Simulation summary

According to PET-OMat-S+D3(BJ) (machine-learned potential), Zn$_2$CdS$_3$ in Imm2, No. 44 (+1% biaxial strain parallel to (100)) has an average volume per atom of 21 Å³ per atom.
At the PBEsol level, Cs2KBiCl6 in Fm-3m shows an average volume per atom of 35 Å³ per atom.
At the PBEsol level, Mo$_2$WTa in Cmm2, No. 35 shows an average volume per atom of 16 Å³ per atom.
In experiments on CdS (F-43m), the volume is 24.81 Å³/atom (diffraction). According to PBEsol, rock-salt CdS in Fm-3m has an average volume per atom of 20 Å³ per atom.
At the PBEsol level, NiIrFe in Imm2, No. 44 (remark: not the ground state; doubtful) shows an average volume per atom of 12 Å³ per atom.
According to PBE+U, AgPtCrF6 in P31c has an average volume per atom of 14 Å³ per atom.
Measurements on NaNbSe2 (P63/mmc) find a volume of 20.10 Å³/atom (diffraction). At the optB88-vdW level, NaNbSe2 in P63/mmc shows an average volume per atom of 21 Å³ per atom.
At the PET-OMat-S (machine-learned potential) level, Cr$_2$LaKO$_6$ in P4/mmm, No. 123 (at 4 GPa) shows an average volume per atom of 11 Å³ per atom.
In experiments on unstrained BaTiO3 (Pm-3m), the volume is 12.86 Å³/atom (diffraction). According to revPBE, cubic BaTiO3 in Pm-3m (+0.8% biaxial strain in the (001) plane) has an average volume per atom of 13 Å³ per atom.
At the MACE-MPA-0 (machine-learned potential) level, Ag$_3$InO$_2$ in R$\bar{3}$m, No. 166 shows an average volume per atom of 20 Å³ per atom.
According to PET-OMat-S (machine-learned potential), TaRuIrCo in Pmmm has an average volume per atom of 14 Å³ per atom.
According to PET-OMat-S (machine-learned potential), LiAu2H6 in P321 has an average volume per atom of 9 Å³ per atom.
At the Stillinger-Weber (force field) level, ZnCdS$_2$ in R3m, No. 160 (-2.4% uniaxial deformation along [0001]) shows an average volume per atom of 22 Å³ per atom.
Experimentally, GeO2 (P3221) has a volume of 13.54 Å³/atom (298 K, diffraction). At the PBEsol level, hexagonal germanium oxide shows an average volume per atom of 14 Å³ per atom.
According to PET-OMat-S (machine-learned potential), Ti2InCN2 in Cm (-1% uniaxial strain along [100]) has an average volume per atom of 11 Å³ per atom.
At the PBE level, cubic sodium bismuthide shows an average volume per atom of 28 Å³ per atom.